Q: What does GGA-PBE give for Hf3ZrO8 [P-4m2] (+2% biaxial strain in the (110) plane) (remark: doubtful)?
A: The directionally averaged hole effective mass (harmonic mean) is 1.307 m0.

Q: What does GGA-PBE give for zinc-blende InSb [F-43m]?
A: The average volume per atom is 36.5 Å^3/atom.
Experiment gives it a volume of 34.12 Å³/atom (diffraction).